DFT results

Crystal & System & Method & Remark & Result & experimental value \\
\hline
Si(001) with an overlayer of SiO$_{2}$ & Si atom (bonded to 4 O at 1.61 to 1.63 Å; 5.3 Å into the amorphous SiO2 from the interface) in a stack & PBEsol ΔSCF on HSE06 geometries & atoms' shifts narrowly missed their lab check; one small model of the interface; the frozen core made Si's shifts 12% too large in test molecules; includes this model's interface dipole & Si 2p XPS peak shift towards higher binding energy from the average position inside the elemental silicon 3.86 eV; initial-state Si 2p core-level shift with respect to the average line position in the Si interior 1.50 eV; final-state contribution to the Si 2p core-level shift relative to the mean line inside the silicon 2.36 eV & - \\
gas-phase ligand exchange between TaF$_{5}$ and Al(CH$_{3}$)$_{2}$Cl to form TaClF$_{4}$ and Al(CH$_{3}$)$_{2}$F & - & ωB97X-D3(BJ) & - & length of the first reactant's tantalum–fluorine bond undergoing reaction 1.85 Å; first-reactant Mayer bond order for the Ta–F bond that undergoes reaction 1.07; net charge on the Ta atom in reactant 1 by Hirshfeld partitioning 1.04 e; Al–Cl interatomic distance for the bond undergoing reaction in the second reactant 2.11 Å; second-reactant Mayer bond order for the Al–Cl bond that undergoes reaction 1.14; q$_{Hirshfeld}$(Al) in reactant 2 0.58 e & - \\
amorphous In-Ga-Zn oxide (In:Ga:Zn = 1:3:2) & In atom (bonded to 5 O at 2.05 to 2.32 Å), defect-free, quenched sample 7 & r2SCAN with semicore states & such values missed their lab check, which had only other elements; a learned potential made the glass & ¹¹⁵In NQCC (C_Q) -380 MHz & - \\
B2 LuPd & - & RPBE & - & unit-cell parameter a 3.4836 Å & a = 3.415 Å (diffraction) \\
gas-phase addition of NH$_{3}$ to MoO$_{2}$Br$_{2}$ to form MoO(NH$_{2}$)(OH)Br$_{2}$ & - & ωB97M-V//ωB97X-D3(BJ) & - & transmission coefficient κ (Eckart tunneling, highest TS, 100 °C) 2.9; transmission coefficient κ (Eckart tunneling, highest TS, 200 °C) 1.8; transmission coefficient κ (Eckart tunneling, highest TS, 300 °C) 1.5; transmission coefficient κ (Eckart tunneling, highest TS, 400 °C) 1.3 & - \\
an isolated pair of neutral He and Ar atoms & lowest electronic state found & scalar-relativistic r2SCAN & - & energy of the next electron configuration found above the lowest at 0.05 Å separation 0.86 eV; energy of the next electron configuration found above the lowest at 0.07 Å separation 0.68 eV; energy of the next electron configuration found above the lowest at 0.1 Å separation 0.35 eV; energy of the next electron configuration found above the lowest at 0.125 Å separation 0.57 eV; energy of the next electron configuration found above the lowest at 0.25 Å separation 0.98 eV; energy of the next electron configuration found above the lowest at 0.7 Å separation 0.96 eV & - \\
solution-phase oxidation by HO$_{2}$⁻ of the Si–Si linkage in Si(SiH$_{3}$)$_{2}$F–SiH$_{3}$ (a cluster mimicking silicon, with water as solvent) & stepwise oxidative pathway, 1 M etchant, 3 added explicit waters & ωB97M-V/SMD//B3LYP-D4 & this method missed its lab check; no saddle was found, so a constrained structure stands in for it & relative electronic energy of TS1 (Si–O bond forming, separated reactants = 0) -36.5 kJ/mol & - \\
an O vacancy near the interface of HfO2 on Si(001) & 6.5 Å into the amorphous HfO2 from interface 1, the upper (001) face of Si against HfO2, at a site bonded to 3 Hf & r2SCAN meta-GGA & one site in one model; one charge is only metastable; the same calculation in HSE06 missed its lab check & ε(+1/0) − E$_{VBM}$, Si 1.14 eV & - \\